Simulation summary

## orthorhombic TiVGa5 (Pmc21), (010)-plane biaxial strain: +1%
DFT-PBEsol results
theoretical band gap Eg: 0.00 eV

## Al2O3 (R-3), +1.5% shear strain between [1-100] and [0001]
RPBE results
theoretical band gap Eg: 5.51 eV
expt.: unstrained Al2O3 (phase not stated): band gap = 9.0 eV (bulk)

## orthorhombic CsRbSnFI5 (Imm2)
HSE06@PBE results
theoretical band gap Eg: 1.44 eV

## rhombohedral Ga5AlN3Sb3 (R3)
DFT-PBEsol results
theoretical band gap Eg: 0.00 eV

## ZrGeO4 (I-4m2)
GW (G₀W₀@PBE) results
theoretical band gap Eg: 5.15 eV

## CdCuO2 (R3m), +0.5% uniaxial strain along [0001]
SCAN results
theoretical band gap Eg: 0.00 eV

## cuprite Cu2O, (001)-plane biaxial strain: +2.4%
MS2 results
theoretical band gap Eg: 0.57 eV
expt.: unstrained Cu2O (Pn-3m): band gap = 2.1 eV (direct)

## trigonal ordered MoS0.75Se1.25 (P3m1), (0001)-plane biaxial strain: -1.6%
GFN1-xTB (tight binding) results
remark: doubtful: it relaxed to a cell whose proportions differ from the given one's by over 8%
theoretical band gap Eg: 0.73 eV

## orthorhombic ordered W0.5Mo0.5Te2 (Pmma), under uniaxial strain of -1% in the [001] direction
DFT (r2SCAN) results
theoretical band gap Eg: 0.87 eV

## Au6Cr2O8BrCl (P4mm)
PBE0 results
theoretical band gap Eg: 0.00 eV

## wurtzite SiGe (P63mc), +3.6% biaxial strain in the (0001) plane, other dimensions held
vdW-DF-cx results
theoretical band gap Eg: 0.00 eV
expt.: Si0.5Ge0.5 (alloy, amorphous): optical gap = 1.43 eV (film, hydrogenated a-Si,Ge:H, about 50 at.% Ge, magnetron sputtered, Tauc plot)

## rhombohedral ordered Sc0.8In0.2N (R-3m)
DFT-PBEsol results
theoretical band gap Eg: 0.41 eV

## orthorhombic WMoRhCo (Pmmm), 7.5 GPa
PW91 results
theoretical band gap Eg: 0.00 eV

## tetragonal FeCoNiAl (P4mm)
DFT-PBEsol results
theoretical band gap Eg: 0.00 eV

## monoclinic Ag3Au2InSn2 (Pm)
DFT (r2SCAN) results
theoretical band gap Eg: 0.00 eV

## trigonal ordered WSe1.75Te0.25 (P3m1), (0001)-plane biaxial strain: +2%
HSE06@PBE results
theoretical band gap Eg: 1.06 eV

## monoclinic ordered Mg0.25Cd0.75Te (Cm), (010)-plane biaxial strain: -1.2%
PBE+D3(BJ) results
theoretical band gap Eg: 1.18 eV

## 14H-SiC (P3m1), +1.5% biaxial strain in the (10-10) plane
HSE06@PBE results
theoretical band gap Eg: 2.54 eV
expt.: unstrained SiC (3C): band gap = 2.3 eV (indirect; same value listed for 0 K and room temperature)

## cubic PbZrO3 (Pm-3m)
HSE06@PBE results
theoretical band gap Eg: 3.50 eV

## monoclinic CdPb2Te3 (C2)
rev-vdW-DF2 results
theoretical band gap Eg: 0.60 eV

## monoclinic ordered Ga0.5Al0.5N (Cm), (001)-plane biaxial strain: +2%
GLLB-SC results
theoretical band gap Eg: 4.09 eV

## trigonal CaBe2As2 (P-3m1), under uniaxial strain of -2% in the [0001] direction
GW (G₀W₀@PBEsol) results
theoretical band gap Eg: 1.34 eV

## molybdite (MoO3), under uniaxial strain of +2% in the [100] direction
rev-vdW-DF2 results
theoretical band gap Eg: 1.71 eV
expt.: unstrained MoO3 (orthorhombic alpha-MoO3, Pnma): band gap = 3.2 eV

## cubic CaSbO3 (Pm-3m), constrained to the SrSbO3 lattice
DFT-PBEsol results
theoretical band gap Eg: 0.00 eV